| Compound | Symmetry | Method | Remark | Result | lab value |
|---|---|---|---|---|---|
| Sr3BaS4 | Cmmm | PBEsol on HSE06 bands + SOC | - | isotropically averaged electron mobility μe at room temperature 44.39 cm2/V·s | - |
| MnFe2Sn | Fm-3m | PBEsol | not the ground state | magnetization M 0.76 μB per atom | MnFe2Sn (P63/mmc): saturation moment per atom = 1.468 μB (polycrystal, 10 K) |
| InGa2Al3As6 | Pmm2 | r²SCAN | - | ΔHf -0.52 eV atom⁻¹ | - |
| La2InGe | P4/mmm | SCAN | doubtful | ⟨vF⟩ 3.716 10⁵ m/s | - |